DFT results

Crystal	Space group	Case	Method	Remark	Result	expt.
Hf₄S₃Se₅	-	ultrathin sheet	DFT-LDA	doubtful: the cell and its end members may not have kept one structure	alloy formation energy referenced to the corresponding HfS₂ and HfSe₂ sheets 0.616 meV per atom	-
LiNaNbO₆Sb	R3	Mo on the Sb site (Mo(Sb)), sublattice concentration 1/4	DFT (PBEsol)	-	total magnetic moment per cell 0.937 μB; largest local spin magnetic moment μ_spin 0.606 μB	-
chalcopyrite copper thiogallate	-	Hg on the Cu site (Hg(Cu)), sublattice concentration 1/8	DFT (PBEsol)	doubtful	energy of substitution 2.0 eV	-
CoCuAl2	P4/mmm	(110) surface, 8.1 Å film	DFT (PBEsol)	-	net magnetization 0.1 Bohr magnetons per atom	-
KLaO₆Ti₂	I4̄2m	-	DFT (PBEsol)	-	V/N 12 Å³ per atom	-
MoTe2	P21/m	sheet, 1 layer	PBE+D3(BJ)	-	cleavage energy 0.6 J/m2	-
akimotoite (magnesium metasilicate)	-	-	PET-MAD-S 1.6+D3(BJ) (machine-learned potential)	-	V/N 9 Å³ per atom	volume = 8.75 Å³/atom (diffraction)
Al₄AsP₃	R3m	(112̄0)-oriented surface, 9.8-Å-thick slab	DFT (r2SCAN)	doubtful: it includes the strain energy of another functional's geometry	surface energy 1.0 J/m2	-
CN₂Nb₂W	P3m1	(112̄0)-oriented surface, 4.4-Å-thick slab	DFT (r2SCAN)	-	workfunction 4.0 eV	-
MoS₄Ti	P6̄m2	Se on the S site (Se(S)) (next to 3 Mo), sublattice concentration 1/16	DFT-LDA	doubtful: it includes the strain energy of another functional's geometry	energy of substitution 0.5 eV	-
luzonite-type Ga₃InP₄	-	-	DFT (PBE)	-	cell length a 5.617 angstrom	-
As₄In₈NP₃	R3m	-	PET-OMAD-S (machine-learned potential)	-	V/N 25 Å³ per atom	-
Hf2CuZnSi4	P-4m2	Al substituting for Zn, 1 in 4	DFT (PBE)	-	electronic density of states near the Fermi level (within about 0.4 eV) 0.186 states/eV per atom	-
Rb3NbO8	I-42m	N substituting for O (site 1 of 2), 1 in 16	DFT (r2SCAN)	-	cell length a 7.123 angstrom; lattice constant c 7.993 angstrom; mean dopant–nearest-neighbour distance 1.376 angstrom; atomic volume change ΔΩ/Ω0 1.031 %	-
AgInSe₂ (AISe)	P4/nmm	(100)-oriented surface, 5.9-Å-thick slab	DFT (PBE)	doubtful: it includes the strain energy of another functional's geometry	surface energy 0.5 J/m2	-
MoReS₈Ta₂	Cm	-	PBE+D3(BJ)	-	V/N 18 Å³ per atom	-
zinc-blende gallium monophosphide	F4̄3m	(110)-oriented surface, 7.7-Å-thick slab	PBE+D3(BJ)	-	VBM depth below vacuum 5.3 eV	ionisation energy = 6.01 eV ((110) face)
Al₄AsP₂Sb	Pm	-	DFT (PBEsol)	-	formation energy from the elements -0.4 eV atom⁻¹	-
SnO2	Cmmm	neutral Sn vacancy (site 2 of 2), under -2.4% of biaxial strain in the (110) plane, 24-atom cell, O-rich	DFT-LDA	doubtful: it includes the strain energy of another functional's geometry	formation enthalpy 7.2 eV	-
AgP₂ (silver diphosphide)	P2₁/c	neutral native Ag interstitial (Agᵢ), supercell of 24 atoms, under phosphorus-rich conditions	rSCAN	doubtful: it includes the strain energy of another functional's geometry	formation enthalpy 2.4 eV	-
AlN	Fm-3m	(110) surface, 5.7 Å film	SCAN	-	VBM depth below vacuum 4.8 eV	AlN (P63mc): ionisation energy = 9.5 eV (air-exposed epitaxial film, unchanged after sputter and anneal, synchrotron ARUPS)
ZrTiSi4	Amm2	(010) surface, 3.6 Å film	DFT-LDA	-	electronic density of states near the Fermi level (within about 0.2 eV) 0.958 states/eV per atom	-
AlGaNP	P3m1	-	DFT (PBE)	-	calculated bandgap 0.0 eV	-
CaGa₂	P6₃/mmc	(101̄0)-oriented surface, 11.5-Å-thick slab	DFT (r2SCAN)	doubtful: the cells may differ in a second way, such as a distortion that only some of them made, so their differences needn't come from the stated change	workfunction 4.3 eV	-
TiW4Ru5	P4/mmm	Ta substituting for W (site 1 of 2), 12.5% Ta	DFT (r2SCAN)	-	cell length a 2.888 angstrom; lattice constant c 17.76 angstrom; average nearest-neighbor distance at the 12-coordinate dopant site 2.804 angstrom; atomic volume change ΔΩ/Ω0 0.577 %	-
AsCr₂PS₈	-	ultrathin sheet	DFT (PBE)	doubtful: it includes the strain energy of another functional's geometry	formation energy from the elements -0.4 eV atom⁻¹	-
Al₂As₂GaP	P3m1	neutral Al on the P site (Al(P)), supercell size: 24 atoms, reference: pure elements	DFT (r2SCAN)	doubtful: it includes the strain energy of another functional's geometry	formation enthalpy 3.9 eV	-
CdBiS2I	C2/m	-	DFT (PBEsol)	-	me* 0.27 m_0	-
F₂INaO₂	Cmcm	-	hybrid DFT (HSE06)	-	calculated maximum gap around the Fermi energy 6.004 eV; calculated energy separation between the highest filled and lowest empty states 6.004 eV	-
CrAs	Pnma	(100) surface, 8.4 Å film	DFT-LDA	doubtful: the cells may differ in a second way, such as a distortion that only some of them made, so their differences needn't come from the stated change	workfunction 5.1 eV	-
GaLi₂PTe	P4/mmm	Ge on the P site (Ge(P)), sublattice concentration 1/5	DFT (PBE)	doubtful	energy of substitution 1.1 eV	-
H₂LiNa	P4/mmm	-	WC	-	calculated bandgap 3.6 eV	-